Bi9I2 (P21/m): theory against experiment

Volume: calculated: r2SCAN+rVV10 37.1 Å³/atom | measured: 36.59 Å³/atom (diffraction)